r2SCAN predicts that Cu₂CdSnSe₃Te in Cm ((010) in-plane biaxial strain of -0.5%) has a volume per atom of 25.8 Å^3/atom.
When BiVO4 (Pbcn) is measured, the volume is 13.44 Å³/atom (diffraction). PBEsol predicts that tetragonal scheelite bismuth vanadate has a volume per atom of 12.6 Å^3/atom.
r2SCAN predicts that Sr3CaZn2N3Cl3 in Cm has a volume per atom of 19.5 Å^3/atom.
Experimentally, unstrained Bi2O3 (P-421c) has a volume of 16.91 Å³/atom (diffraction). r2SCAN+rVV10+SOC gives HP-Bi2O3 in P31c (+1.6% biaxial strain in the (10-10) plane) a volume per atom of 16.0 Å^3/atom.
BLYP+D3(BJ)-ATM predicts that stannite Cu₂ZnSiTe₄ has a volume per atom of 26.2 Å^3/atom.
PBEsol predicts that Li2MgH4 in I4/mmm has a volume per atom of 10.2 Å^3/atom.
HISS gives ordered Mg₀.₃₇₅Hg₀.₆₂₅S₀.₇₅Se₀.₂₅ in P3m1 a volume per atom of 25.2 Å^3/atom.
r2SCAN+SOC predicts that LaPdAgGa₂ in I4̄m2 has a volume per atom of 20.4 Å^3/atom.